Calculated properties

rhombohedral CdSnBr6 [R-3] by DFT (PBEsol) -> mean atomic volume 29.0 Å³ per atom
In12C2P3N [P1], -1.2% biaxial strain in the (001) plane by hybrid DFT (HSE06) -> mean atomic volume 20.3 Å³ per atom
Sc2RuAu [P42/mmc] by PET-OMAD-S (machine-learned potential) -> mean atomic volume 17.2 Å³ per atom
rhombohedral CaAsO3 [R-3] by DFT (PBEsol) -> mean atomic volume 11.5 Å³ per atom
Au3PSe4 [Pmn21] by DFT (r2SCAN) -> mean atomic volume 24.7 Å³ per atom
AgAlSTe [C2], C2 order by SevenNet-l3i5 (machine-learned potential) -> mean atomic volume 26.1 Å³ per atom
trigonal NbSi2O6 [P-31m] by PET-MAD-S 1.6 (machine-learned potential) -> mean atomic volume 9.1 Å³ per atom
rhombohedral Ga5Al2P4Sb3 [R3m], +1.2% (10-10) biaxial strain by PET-OMAD-S (machine-learned potential) -> mean atomic volume 24.0 Å³ per atom
rhombohedral MgCdSSe [R3m], under uniaxial strain of +0.75% in the [0001] direction by DFT (r2SCAN) -> mean atomic volume 25.8 Å³ per atom
HfTe5 [Cmcm] by BEEF-vdW -> mean atomic volume 36.1 Å³ per atom; vs measured: volume = 32.95 Å³/atom (diffraction)
rhombohedral InAlS3 [R3c], +1% (0001) biaxial strain by WC -> mean atomic volume 19.5 Å³ per atom
rhombohedral La4Ti3O12 [R-3], -0.8% (0001) biaxial strain by DFT (r2SCAN) -> mean atomic volume 12.2 Å³ per atom; vs measured: unstrained La4Ti3O12 (R-3): volume = 12.33 Å³/atom (diffraction)
monoclinic double perovskite Sr2CrSbO6 [C2/m], all spins aligned parallel by DFT (PBEsol) -> mean atomic volume 12.2 Å³ per atom
hexagonal BaLiBi [P63/mmc] by DFT (PBEsol) -> mean atomic volume 32.4 Å³ per atom
monoclinic KCN5O2 [Cc], -0.5% (001) biaxial strain by DFT (PBEsol) -> mean atomic volume 13.9 Å³ per atom
orthorhombic Mn3FeCo2Ni6 [Pmm2], +1% (001) biaxial strain by DFT (PBEsol) -> mean atomic volume 10.9 Å³ per atom
tetragonal Cs2NiBrCl5 [I4mm], -1.2% (001) biaxial strain by DFT (r2SCAN) -> mean atomic volume 29.9 Å³ per atom
BeHgZn2Se4 [R3m], +3% uniaxial strain along [0001] by PET-OMat-S+D3(BJ) (machine-learned potential) -> mean atomic volume 22.9 Å³ per atom
YAg3Sb2 [P-3m1] by DFT (r2SCAN) -> mean atomic volume 22.7 Å³ per atom
Hf6VSb2 [P-62m], at 1.5 GPa by MACE-MPA-0 (machine-learned potential) -> mean atomic volume 20.9 Å³ per atom
orthorhombic Sr4SeTe3 [Cmmm] by hybrid DFT (HSE06) -> mean atomic volume 35.8 Å³ per atom
NaSnH [P21/m] by BEEF-vdW -> mean atomic volume 22.6 Å³ per atom
monoclinic Ag2HgSnSTe3 [Cm], -1.6% (010) biaxial strain by PET-OMat-S (machine-learned potential) -> mean atomic volume 31.7 Å³ per atom
orthorhombic MgTi2O4 [Cmcm], -1.5% (001) biaxial strain by PET-OMAD-S (machine-learned potential) -> mean atomic volume 9.4 Å³ per atom
trigonal Ga3NAs2 [P3m1] by OFR2 -> mean atomic volume 18.6 Å³ per atom
RuO2 [P42/mnm] by DFT (r2SCAN) -> mean atomic volume 10.4 Å³ per atom; vs measured: volume = 10.45 Å³/atom (diffraction)
orthorhombic Be8HfTi3 [Fmmm] by DFT (PBEsol) -> mean atomic volume 11.6 Å³ per atom
orthorhombic Fe5PtPdNi [Imma] by EAM (force field) -> mean atomic volume 12.2 Å³ per atom
Co4NiCu3 [R-3m], +0.5% biaxial strain in the (10-10) plane by PET-OMat-S (machine-learned potential) -> mean atomic volume 11.2 Å³ per atom
La2SiBr2 [P-3m1] by r²SCAN+D3(BJ) -> mean atomic volume 33.2 Å³ per atom
tetragonal VCr7 [I4/mmm], at 2 GPa by HISS -> mean atomic volume 11.1 Å³ per atom
tetragonal Sr2Pd4As3 [I-4m2], +1% (001) biaxial strain by vdW-DF3-opt1 -> mean atomic volume 20.8 Å³ per atom